{"formula": "cadmium(II) selenide (CdSe)", "sg": "Fm-3m, #225", "case": "Se-site Sb, site fraction 1/27", "xc": "DFT-r2SCAN", "remark": "doubtful", "energy of substitution [eV]": 2.25}
{"formula": "Co1 Fe1 Mn1 Ni1(100) surface", "sg": "I-4m2, #119", "case": "film thickness 5.2 Å", "xc": "DFT-r2SCAN", "density of states within about 0.2 eV of the Fermi energy [states/eV per atom]": 0.842, "spin polarization P close to the Fermi level [%]": -60.31, "largest local magnetic moment (spin contribution) [μ_B]": 3.960}
{"formula": "Cu6 Fe1 Pd5", "sg": "Immm, #71", "xc": "DFT-r2SCAN", "density of states within about 0.4 eV of the Fermi energy [states/eV per atom]": 0.573, "spin polarization P close to the Fermi level [%]": -39.05, "largest local magnetic moment (spin contribution) [μ_B]": 3.396}
{"formula": "Al3 In2 P3 Sb2(11-20) surface", "sg": "R3m, #160", "case": "film thickness 6.2 Å", "xc": "DFT-r2SCAN", "IP [eV]": 5.24}
{"formula": "magnesium boronitride (Mg3BN3)", "sg": "P4/mmm, #123", "case": "Mg-site Re (4-fold site), site fraction 1/24", "xc": "DFT-r2SCAN", "remark": "doubtful", "average nearest-neighbor distance at the 4-coordinate dopant site [Å]": 2.109}
{"formula": "Ga1 In1 P1 Sb1", "sg": "P3m1, #156", "case": "Sb-site As, site fraction 1/9", "xc": "DFT-r2SCAN", "energy of substitution [eV]": -0.40}
{"formula": "Al1 C1 Ta2", "sg": "R3m, #160", "xc": "DFT-PBEsol", "volume [Å³/atom]": 14.1}
{"formula": "Hf4AlP", "sg": "P4/mcc", "case": "(101) surface, 4.1 Å film", "xc": "MVS", "density of states within about 0.2 eV of the Fermi energy [states/eV per atom]": 0.694}
{"formula": "Al3 Ga2 In1 N6", "sg": "P1, #1", "xc": "evGW@r2SCAN", "calculated band-gap energy [eV]": 3.96}
{"formula": "ordered Sc2S0.5Se2.5", "sg": "C2/m, #12", "case": "neutral S antisite on the Se site (site 1 of 3), calculated in a cell of 30 atoms", "xc": "DFT-PBEsol", "density of states within about 0.4 eV of the Fermi energy [states/eV per atom]": 0.185}
{"formula": "Ru5GeSi4", "sg": "P4/mmm", "case": "(110) surface, 8.3 Å film", "xc": "AM05", "work function φ [eV]": 4.76}
{"formula": "NaCdSbS3", "sg": "C2/c", "xc": "DFT-r2SCAN", "lattice parameter a [Å]": 8.235, "b [Å]": 8.281, "unit cell dimension c [Å]": 17.08, "observed": "a = 8.133, b = 8.13, c = 17.26 Å (crystal structure refinement, on the paper's own axes)"}
{"formula": "Cu2 Mn1 Zn6(001) surface", "sg": "C2/m, #12", "case": "film thickness 11.3 Å", "xc": "DFT-r2SCAN", "remark": "not the ground state; doubtful", "spin polarization P close to the Fermi level [%]": -15.15}
{"formula": "Al7 Ca3 Mg2", "case": "(100)-oriented slab, thickness ≈ 14 Å, indices referred to the ordered cell, Ga substituted for the outermost Al", "xc": "DFT-r2SCAN", "remark": "doubtful: a label or description may not fit the structure that was computed", "density of states within about 0.2 eV of the Fermi energy [states/eV per atom]": 0.408}
{"formula": "Be1 Se4 Zn3", "sg": "P-43m, #215", "case": "Se-site Sb, site fraction 1/16", "xc": "DFT-HSE06", "calculated largest spacing between adjacent energy levels near the Fermi level [eV]": 2.273, "calculated energy of the lowest unoccupied state relative to the highest occupied state [eV]": 0.000}
{"formula": "Mg1 Na1 O2 Rb1", "case": "(001)-oriented slab, thickness ≈ 9 Å, indices referred to the ordered cell, Cs substituted for the outermost Rb", "xc": "DFT-PBEsol", "electron affinity χ [eV]": 1.58}